Crystal, Symmetry, Case, Method, Remark, Result, measured
wurtzite SiGe, P6₃mc, "(101̄0) surface plane, H-terminated 16.9 Å slab", r2SCAN, -, EA 3.58 eV, -
Hg2STe, R3m, "(11-20) surface, 8.8 Å film", r²SCAN+D3(BJ), -, EA 4.40 eV, -
AgYCaGe, C2/m, "(100) surface plane, t_film = 11.0 Å", PBE, -, DOS near E_F (about ±0.2 eV) 0.632 states/eV per atom, -
orthorhombic MnP, Pnma, "(001) surface plane, t_film = 11.7 Å", MS2, -, net spin moment 0.89 μ_B/atom, -
MnYSi, P4/nmm, "(100) surface plane, t_film = 7.8 Å", SevenNet-l3i5 (machine-learned potential), -, surface energy per unit area 1.58 J/m², -
Te₁₁Se, C2, "(001) surface plane, t_film = 11.8 Å", PBEsol, -, average distance from each atom to its closest neighbor 2.940 Å; separation of the film's two opposite outermost atomic planes 9.343 Å; minimum interatomic distance 2.855 Å, -
Sn₃TiS₄Se₄, C2/m, "neutral selenium on the tin site (next to 2 S and 4 Se), 24-atom host supercell", PBEsol, "doubtful: the average over energy may be far from the value at the Fermi level itself, and can even change the other way", DOS near E_F (about ±0.4 eV) 0.253 states/eV per atom, -
Ge₃Si₇, Cm, "gallium substitutional on silicon (site 6 of 7), 1 out of 21", PET-OMAD-S (machine-learned potential), -, energy of substitution 0.28 eV, -
NiP, Pbca, "(010) surface, 10.3 Å film", PET-OMat-S (machine-learned potential), -, surface energy per unit area 0.79 J/m², -
MgSiO₃, C2/m, "(001) surface plane, t_film = 16.7 Å", PBE+D3(BJ), -, EA 3.61 eV, -
Ga₅As₄Sb, Imm2, "(100) surface plane, t_film = 4.1 Å", PBEsol, -, theoretical band gap 1.38 eV, -
PtCuAl3, P-3m1, "neutral Cu interstitial, 30-atom cell", PBE, -, DOS near E_F (about ±0.4 eV) 0.224 states/eV per atom, -
Sb₄S₃Te₃, C2/m, "(010) surface plane, t_film = 4.1 Å", LDA, -, EA 3.83 eV, -
InGaZnO4, R3m, "(11-20) surface, 8.4 Å film", PBE, -, ionization potential 6.09 eV, -
Mg₂PCl, R3m, "at a (0001) biaxial strain of +1.2%, indices referred to the ordered structure's axes", PBE, -, lattice constant a 4.302 Å; lattice constant c 19.68 Å, -
Al₂Ga₂As₃P, Fmm2, -, SevenNet-l3i5 (machine-learned potential), -, bulk modulus 68 GPa, -
NbTaLiNaS₆, R3, -, optB86b-vdW, doubtful: it includes the strain energy of another functional's geometry, mixing enthalpy with respect to R3 Li₂TaNbS₆ and R3 Na₂TaNbS₆ 7.018 meV/atom, -
In₂YN₃, Cmcm, -, PET-MAD-S 1.6 (machine-learned potential), -, Voigt–Reuss–Hill shear modulus 58.07 GPa; Hill-averaged Young's modulus 152.9 GPa; Γ-point frequency of the computational cell's topmost phonon branch 554.0 cm⁻¹, -
TiCo, Pm3̄m, -, PBE, doubtful: it includes the strain energy of another functional's geometry, enthalpy of formation -0.37 eV per atom, "formation enthalpy = -82.6 kJ/mol (298 K, direct synthesis calorimetry)"
WMoSi₄, Cmmm, "(010) surface plane, t_film = 11.7 Å", optB86b-vdW, -, DOS near E_F (about ±0.2 eV) 0.386 states/eV per atom, -
beta-MoGe₂, I4/mmm, "(101) surface plane, t_film = 9.3 Å", PBE, -, surface energy per unit area 1.53 J/m², -
ScZr₃N₄, Pm3̄m, "carbon substitutional on nitrogen (next to 2 Sc and 4 Zr), 1 out of 16", PBE, -, DOS near E_F (about ±0.4 eV) 0.290 states/eV per atom, -
TiTa2Al9, C2/m, -, PBEsol, -, mass per unit volume 5.793 g/cm³; average distance from each atom to its closest neighbor 2.697 Å; lattice constant a 9.351 Å; lattice parameter b 3.822 Å; lattice constant c 11.46 Å; conventional-cell β 114.0 deg, -
Ga₆VNb, C2/m, "neutral gallium-site vacancy (next to 8 Ga, 3 Nb and 1 V), 24-atom host supercell", LDA, -, DOS near E_F (about ±0.4 eV) 0.408 states/eV per atom, -